Calculations on Ag2HgGeO2Te2 (C2) with MACE-MPA-0 (machine-learned potential) yield a volume per atom of 22.8 Å3/atom.
With SevenNet-0 (machine-learned potential), we obtain for orthorhombic Pt3PdGe2 (Pmc21, orthorhombic) (remark: doubtful: it relaxed to a cell whose proportions differ from the given one's by over 8%) a volume per atom of 15.9 Å3/atom.
Calculations on tetragonal RuGeSi (P4/nmm, tetragonal) with r2SCAN-L yield a volume per atom of 15.4 Å3/atom.
Calculations on rhombohedral Cr9WMo3 (R3m, rhombohedral) with DFT-HSE06 yield a volume per atom of 12.7 Å3/atom.
Calculations on tetragonal CuZr2 with DFT-r2SCAN yield a volume per atom of 19.3 Å3/atom. Experiment gives CuZr2 (I4/mmm) a volume of 19.33 Å³/atom (diffraction).
With OFR2, we obtain for half-Heusler CoNbGe a volume per atom of 15.0 Å3/atom.
With DFT-r2SCAN, we obtain for monoclinic Cu4Y3Si2 (C2/m, monoclinic) a volume per atom of 18.5 Å3/atom.
Calculations on Ta2TiO6 (P42/mnm) with DFT-r2SCAN yield a volume per atom of 11.6 Å3/atom.
Calculations on orthorhombic SnSTe (Imma, orthorhombic) with DFT-PBEsol yield a volume per atom of 27.4 Å3/atom.
Calculations on monoclinic Cd3S2O (Cc, monoclinic) with MACE-MPA-0 (machine-learned potential) yield a volume per atom of 22.6 Å3/atom.
Calculations on tetragonal Ru2MoTi3 (P4/mmm, tetragonal) with r2SCAN+SOC yield a volume per atom of 14.8 Å3/atom.
Calculations on orthorhombic Hf3Y2La2 (Amm2, orthorhombic) with PET-OMAD-S (machine-learned potential) yield a volume per atom of 26.9 Å3/atom.
Calculations on In2Sb2Te5S (Cm) with rVV10 yield a volume per atom of 32.2 Å3/atom.
Calculations on orthorhombic CuAg4 (Cmcm, orthorhombic) with DFT-PBEsol yield a volume per atom of 15.7 Å3/atom.
With PET-MAD-S 1.6+D3(BJ) (machine-learned potential), we obtain for InGaSb2 (I-42d) a volume per atom of 31.3 Å3/atom.
Calculations on tetragonal CoLaBC (P4/nmm, tetragonal) with PET-OMat-S (machine-learned potential) yield a volume per atom of 13.7 Å3/atom.